{"formula": "BaAgAuF6", "sg": "C2", "xc": "r2SCAN+D3(BJ)-ATM", "lowest zone-center optical phonon frequency (negative if imaginary) [1/cm]": 56.22}
{"formula": "K2HfNbO6", "sg": "Fm-3m", "xc": "MVS", "electronic density of states near the Fermi level (within about 0.2 eV) [states/eV per atom]": 0.503}
{"formula": "copper(I) cyanide (CuCN)", "sg": "R3m", "case": "at the lattice parameters of AgCN", "xc": "HSE06+D3", "⟨dNN⟩ [Å]": 1.452, "Cu-site bond length averaged over the 2 nearest neighbours [Å]": 2.032}
{"formula": "hexagonal boron nitride", "xc": "TASK", "computed Eg (direct) [eV]": 6.305, "expt.": "BN (hexagonal (h-BN), P63/mmc): smallest direct gap = 6.4 eV (film, 300 K, photocurrent spectroscopy)"}
{"formula": "Mn2NiPt9", "sg": "P-3m1", "case": "+2.4% biaxial strain in the (0001) plane, other dimensions held", "xc": "r²SCAN", "magnetic moment per atom [μB/atom]": 0.9}
{"formula": "ordered Ge0.3Si0.7", "sg": "R3m", "xc": "LDA", "volume per atom [Å³ per atom]": 21}
{"formula": "ordered Hg0.2Zn0.8S0.2Se0.8", "sg": "R3m", "xc": "HSE06", "lowest zone-center optical phonon frequency (negative if imaginary) [1/cm]": 25.88}
{"formula": "CuGaTeS", "sg": "Cc", "xc": "HSE12s", "volume per atom [Å³ per atom]": 23}
{"formula": "KRbLaYTeS3", "sg": "Pm", "xc": "r²SCAN", "volume per atom [Å³ per atom]": 31}
{"formula": "ilmenite cadmium metastannate", "case": "(10-10) plane strained biaxially by -2.4%", "xc": "PBEsol", "remark": "doubtful", "static dielectric constant ε0": 12}
{"formula": "InZnGaAl2", "sg": "I4mm", "xc": "HSE06", "computed bandgap [eV]": 0.0}
{"formula": "SrCaNI", "sg": "P-3m1", "case": "(0001) plane strained biaxially by -1.5%", "xc": "vdW-DF-cx", "volume per atom [Å³ per atom]": 24}
{"formula": "Mg7In", "sg": "Fm-3m", "xc": "LDA", "electronic density of states near the Fermi level (within about 0.2 eV) [states/eV per atom]": 0.416}
{"formula": "CaZr2Ir2", "sg": "I4/mmm", "xc": "HSE06", "computed bandgap [eV]": 0.0}
{"formula": "SnSiO4", "sg": "I41/a", "xc": "HSE06", "computed Eg (direct) [eV]": 4.041}
{"formula": "γ-tellurium dioxide", "case": "uniaxial [100] strain of -2.4%", "xc": "PBEsol", "lowest zone-center optical phonon frequency (negative if imaginary) [1/cm]": 58.49, "direction-averaged optical dielectric constant": 5.619, "orientationally averaged refractive index in the long-wavelength limit": 2.370, "expt.": "unstrained TeO2 (P41212): refractive index = 2.27 (at 633 nm); unstrained TeO2 (alpha, tetragonal paratellurite, P41212): electronic permittivity = 5.38 (single crystal, along c, 300 K, FT-IR reflectance)"}